Computed values

Ba2Zr5N8 (Cm) / r2SCAN / density 5.99 g/cm³ / energy above competing phases 74 meV/atom / cohesive energy 6.30 eV/atom
NaLiPt4Al8 (P-3m1) / r2SCAN / elongation of the equilibrium shape 1 / flatness of the equilibrium shape 7.12 / share of the equilibrium shape on its main form of face 79 % / mean surface energy of the equilibrium shape 0.39 J/m² / formation energy of a 5 nm particle -0.775 eV per atom / sphericity of the equilibrium shape 0.52
Rb2PtH4 (P42/mnm), (101) facet / r2SCAN / ionization potential 4.34 eV
T′-phase lanthanum cuprate / r²SCAN+U / volume 14.4 Å³ per atom [expt.: La2CuO4 (Cmce): volume = 13.63 Å³/atom (diffraction)]
ScAlWO6 (P-31c) / r2SCAN / volume 10.7 Å³ per atom
Cs2RbLuH6 (I4/m) / r2SCAN / bulk modulus 16 GPa
Tb4Zr2N5 (R-3m) / r2SCAN / density 8.77 g/cm³ / energy above competing phases 41 meV/atom / states at Fermi level 0.35 per eV per atom
Co5Si (Pmmn) / r2SCAN / density 8.25 g/cm³ / energy above competing phases 72 meV/atom / cohesive energy 4.80 eV/atom / states at Fermi level 0.67 per eV per atom
V4C3Te (P63/mmc) / r2SCAN / theoretical band gap 0.00 eV
Ta4CN3 (R3m) / r2SCAN / volume 10.9 Å³ per atom
CdZn2Sn3N6 (Pc) / the study of doping limits (r²SCAN+rVV10, against HSE06's band edges) / n-type doping limit below the conduction-band bottom -1.48 eV / p-type doping limit above the valence-band top 1.44 eV
Mg8Ni5O16 (Pmmm) / HSE06 / largest atomic moment 1.65 μB / magnetisation 0.00 T / lead of parallel spins over the best other order -89 meV per magnetic atom